Calculated properties

Compound & Symmetry & Case & Functional & Remark & Result & experiment \\
\hline
MgZnZr$_{2}$O$_{6}$ & Cm, No. 8 & - & rSCAN & doubtful & hole effective mass (harmonic mean over directions) 4.636 m_e & - \\
BaCaSn$_{2}$O$_{6}$ & P4/mmm, No. 123 & - & DFT-r2SCAN & - & bulk modulus B 164 GPa & - \\
CuGa$_{5}$Se$_{8}$ & F$\bar{4}$3m, No. 216 & - & DFT-r2SCAN & - & wavenumber of the lowest-lying optical phonon at the Brillouin zone centre (negative if imaginary) 46.35 1/cm & - \\
thallium bismuth ditelluride (TlBiTe$_{2}$) & R$\bar{3}$m, No. 166 & - & PET-OMat-S (machine-learned potential) & - & bulk modulus B 27 GPa & - \\
MnCr2As2O10 & Fddd & - & DFT-r2SCAN & - & highest spin magnetic moment among all atomic sites 4.620 μB & - \\
hexagonal zinc monosulfide & - & - & DFT-PBE & - & lattice parameter a 3.846 angstrom; c lattice constant 6.307 angstrom; mass density 4.005 g cm⁻³; average nearest-neighbor distance 2.357 angstrom; minimum distance from S to its nearest neighbors 2.357 angstrom; longest S bond length in the first coordination shell 2.362 angstrom & a = 3.82, c = 6.26 Å (hexagonal), density = 4.09 g/cm³ (wurtzite 2H, X-ray density) \\
SiO2 & Fddd & +0.5% biaxial strain in the (001) plane & DFT-PBEsol & - & longest Si bond length in the first coordination shell 1.627 angstrom; lattice strain Δd/d$_{0}$ of the (001) planes -0.589 % & - \\
PdNi$_{2}$ZnSb$_{4}$ & P2/m, No. 10 & +1.5% biaxial strain in the (100) plane & DFT-PBE & - & volume per atom 20.2 A^3/atom & - \\
SnPtS$_{3}$Se & P3m1, No. 156 & - & r²SCAN+rVV10 & without LO-TO splitting & highest phonon wavenumber at q = 0 (without LO–TO splitting) 343 1/cm & - \\
Ga$_{3}$AlP$_{2}$As$_{2}$ & P3m1, No. 156 & - & PET-MAD-S 1.6 (machine-learned potential) & - & volume per atom 21.6 A^3/atom & - \\
ThAl & Cmcm & - & r²SCAN+rVV10 & - & electronic DOS in a window of about ±0.2 eV centered on the Fermi energy 0.936 states/eV per atom; average Fermi velocity 3.703 10⁵ m/s & - \\
NaSrIn$_{3}$P$_{4}$ & P$\bar{4}$3m, No. 215 & +3% biaxial strain in the (001) plane & DFT-PBE & doubtful: the gap is so narrow that the bands may be crossed or inverted & calculated VBM–CBM gap 0.05 eV & - \\
ordered TaW$_{0.5}$Mo$_{0.5}$P$_{2}$ & Pmm2, orthorhombic & - & WC & doubtful: it includes the strain energy of another functional's geometry & ΔE$_{f}$ -0.79 eV atom⁻¹ & - \\
CuGaO2 & P3m1 & - & PBE+U & - & electronic DOS in a window of about ±0.2 eV centered on the Fermi energy 0.245 states/eV per atom; average Fermi velocity 1.761 10⁵ m/s; degree of spin polarisation around E$_{F}$ -47.00 %; highest spin magnetic moment among all atomic sites 0.087 μB & - \\
1T-TiSSe & P3m1, No. 156 & - & rev-vdW-DF2 & - & elastic modulus C$_{13}$ 12.42 GPa; elastic modulus C$_{33}$ 44.51 GPa; elastic modulus C$_{44}$ 15.35 GPa & - \\
Cd$_{3}$SeTe$_{2}$ & P$\bar{3}$m1, No. 164 & at 1.5 GPa & DFT-PBEsol & - & volume per atom 24.9 A^3/atom & - \\
trigonal tellurium & - & - & r²SCAN+D4 & - & volume per atom 34.6 A^3/atom & volume = 33.94 Å³/atom (diffraction) \\
Al$_{4}$PAs$_{3}$ & Pmm2, No. 25 & +3% biaxial strain in the (001) plane & PBE+D3(BJ) & - & calculated VBM–CBM gap 1.15 eV & - \\
Sn$_{2}$Pt$_{3}$Se$_{10}$ & P$\bar{3}$m1, No. 164 & on the lattice of Ti2Pt3Se10 & PBE+D3(BJ) & - & average nearest-neighbor distance 2.572 angstrom; Sn-site bond length averaged over the 6 nearest neighbours 2.685 angstrom & - \\
KLaSn$_{2}$O$_{6}$ & P4/mmm, No. 123 & - & DFT-PBEsol & doubtful & hole effective mass (harmonic mean over directions) 2.334 m_e & - \\
SrAl$_{2}$ZrO$_{6}$ & P4/mmm, No. 123 & - & DFT-PBE & - & calculated E$_{g}$ (direct) 2.381 eV & - \\
SnMo$_{2}$Te$_{6}$ & P$\bar{3}$m1, No. 164 & - & rev-vdW-DF2 & - & volume per atom 27.1 A^3/atom & - \\
BiVS$_{4}$ & P$\bar{6}$m2, No. 187 & -1.2% uniaxial strain along [1-100] & DFT (LDA) & - & electronic DOS in a window of about ±0.2 eV centered on the Fermi energy 0.721 states/eV per atom; degree of spin polarisation around E$_{F}$ -28.11 %; highest spin magnetic moment among all atomic sites 0.755 μB & - \\
CuAu-ordered InGaP2 & P-4m2 & +1.5% biaxial strain in the (001) plane & DFT-PBE & - & volume per atom 23.9 A^3/atom & - \\
ScInAlN$_{3}$ & Imm2, No. 44 & -1.5% uniaxial strain along [001], other dimensions held & SevenNet-l3i5 (machine-learned potential) & - & elastic strain energy 2.813 meV per atom; tension-positive uniaxial stress -5.514 GPa & - \\
HfSn$_{2}$SiO$_{8}$ & Pmmm, No. 47 & - & rSCAN & doubtful: it includes the strain energy of another functional's geometry & ΔE$_{f}$ -2.53 eV atom⁻¹ & - \\
cubic trivanadium silicide & - & - & DFT (LDA) & - & electronic DOS in a window of about ±0.2 eV centered on the Fermi energy 1.519 states/eV per atom & - \\
Sr$_{2}$ZrHfO$_{6}$ & C2/m, No. 12 & - & SevenNet-0 (machine-learned potential) & - & volume per atom 14.1 A^3/atom & - \\
Cd$_{2}$SSe & R3m, No. 160 & - & DFT-PBEsol & - & electron band mass 0.07 m_e & - \\
Sc3InAlN5 & Imm2 & +0.75% biaxial strain in the (001) plane & DFT-PBE & - & volume per atom 11.4 A^3/atom & - \\
Cu$_{2}$InAlO$_{4}$ & P2/m, No. 10 & - & r²SCAN+rVV10 & - & hole effective mass (harmonic mean over directions) 1.216 m_e & - \\
In$_{4}$Se$_{3}$S & P$\bar{6}$m2, No. 187 & - & PBE+D3(BJ) & - & hole effective mass (harmonic mean over directions) 0.126 m_e & - \\